DFT results

Co3ZnF8 (P2/m), +1.5% uniaxial strain along [010] | PET-OMat-S (machine-learned potential) | volume: 12.2 Å³ per atom
HfGeO4 (Cmmm) | DFT (LDA) | volume: 10.8 Å³ per atom [observed: HfGeO4 (I41/a): volume = 10.34 Å³/atom (diffraction)]
Sb2Se2Te (R-3m), +2% biaxial strain in the (0001) plane | PBE+D3 | volume: 29.4 Å³ per atom [observed: unstrained Sb2Se2Te (R3m): volume = 28.79 Å³/atom (diffraction)]
Zr3TiO8 (I-42m), +1.5% biaxial strain in the (001) plane | DFT-PBE | volume: 11.5 Å³ per atom
cubic Pt1 Ru3 (Pm3̄m) | PET-OMAD-S (machine-learned potential) | volume: 13.7 Å³ per atom
tetragonal Ca1 O6 Pb1 Sn2 (P4/mmm) | DFT-PBE | volume: 13.7 Å³ per atom
trigonal S1 Se3 Sn1 Zr1 (P3m1), under biaxial strain of -1.2% in the (0001) plane | r2SCAN+rVV10 | volume: 24.9 Å³ per atom
AlBNP (P3m1) | PET-OMat-S (machine-learned potential) | volume: 11.6 Å³ per atom
half-Heusler HfPtGe (F-43m) | DFT-PBEsol | volume: 19.0 Å³ per atom
orthorhombic As1 Ga1 In3 P3 (Amm2) | DFT-r2SCAN | volume: 25.0 Å³ per atom
MgMn6Sn6 (P6/mmm), +2% biaxial strain in the (0001) plane | DFT-PBEsol | volume: 17.4 Å³ per atom
orthorhombic O6 Pb2 Sn1 Zr1 (Amm2) | DFT-r2SCAN | volume: 14.3 Å³ per atom